Computed values

[r²SCAN+rVV10] zircon-type AsO4Y (space group I41/amd): bulk modulus = 145 GPa [measured: bulk modulus = 142 GPa (zircon, powder, 300 K, high-pressure XRD)]